DFT results

Formula; Space group; System; Method; Remark; WF [eV]; measured
kotulskite (PdTe); -; (10-10) slab, 10.8 Å thick; r2SCAN; -; 4.90; -
AlWTaTi; #99; (110) slab, 11.5 Å thick; HSE06; -; 4.88; -
AlAgMg₆; #139; (100) slab, 4.5 Å thick; PBEsol; doubtful; 3.75; -
AlSr₆Sb₂; #189; (10-10) slab, 7.5 Å thick; r2SCAN; -; 2.54; -
HfZrZn4; Immm; (100) surface, 8.5 Å film; HSE06; -; 4.48; -
GaV₂C MAX phase; -; (10-10) slab, 10.0 Å thick; HSE06; -; 3.79; -
CoMgK₂H₆; #164; (11-20) slab, 11.5 Å thick; r²SCAN+rVV10; -; 2.63; -
Ni₅AsTe₂; #139; 2D sheet, N = 3 layers; rMS-RPBEl; -; 4.03; -
MgNi3; P63/mmc; (0001) surface, 4.1 Å film; HSE06; doubtful; 3.77; -
Rh₂CaGe₂; #129; (100) slab, 8.4 Å thick; SOGGA; -; 4.00; -
InPd₂Zr; -; (110)-oriented slab, approx. thickness 7 Å, Pb instead of the outermost In; LDA; -; 4.10; -
AgZr₂Sc₆; -; (10-10)-oriented slab, around 15 Å in thickness, indices relative to the ordered structure's axes; BEEF-vdW; -; 3.79; -
V; Fd-3m; (001) surface, 8.0 Å film; PBEsol; -; 3.63; V (Im-3m): work function 4.11 eV (mean of literature values)
Ga₄Au₂Sr₃; #12; (010) slab, 6.7 Å thick; HSEsol; -; 3.24; -
Bi₃Ni; #62; (010) slab, 10.2 Å thick; PBEsol; -; 4.15; -
ZrCuNaTe₃; #62; (001) slab, 10.8 Å thick; PBEsol; -; 4.43; -
Sn₂Pd₈Pt; -; (001)-oriented slab, film thickness ~12 Å, plane indexed on the ordered lattice, Cu replacing the outermost Pd atoms; HSE12s; -; 4.24; -
AlHf₂B₆; #191; (10-10) slab, 13.9 Å thick; HSE06; -; 4.37; -
Zn₃RhCa₂; #194; (10-10) slab, 4.6 Å thick; PBEsol; -; 2.60; -
Co2Ge3; -; (010) film, about 10 Å thick; r2SCAN; -; 4.58; -
BaLaAu4; I-4m2; (100) surface, 8.4 Å film; HSE06; -; 3.04; -
Ba3Mg2; P4/mmm; (110) surface, 12.1 Å film; r2SCAN; -; 2.42; -
W₂N₃; -; S_N center (3-fold site) in a sheet, 1-in-21 replacement; PBEsol; doubtful; 7.03; -
Cu₂IrMg₄; -; (0001)-oriented slab, film thickness ~14 Å, plane indexed on the ordered lattice, In replacing the outermost Mg atoms; r2SCAN; doubtful; 4.43; -
Pd₇Pt₂; #189; (10-10) slab, 19.7 Å thick; vdW-DF-cx; -; 5.49; -
HfTiPd4Al2; P-6m2; (11-20) surface, 6.3 Å film; HSE06; -; 4.39; -
InPd₂Y₂; #127; (100) slab, 3.8 Å thick; r2SCAN; -; 3.22; -
YbNi4P2; P42/mnm; (001) surface, 3.5 Å film; PBEsol; -; 4.06; -
PdZrHfMg; #99; (110) slab, 11.5 Å thick; HSE06; -; 3.90; -
Nb; #227; (111) slab, 11.0 Å thick; r2SCAN; -; 4.20; Nb (Im-3m): work function 4.08 eV ((111) face)
Co₄WTa; #164; (10-10) slab, 8.1 Å thick; EV93; -; 3.83; -
NiCaPN; #129; (100) slab, 7.2 Å thick; HSE06; -; 3.09; -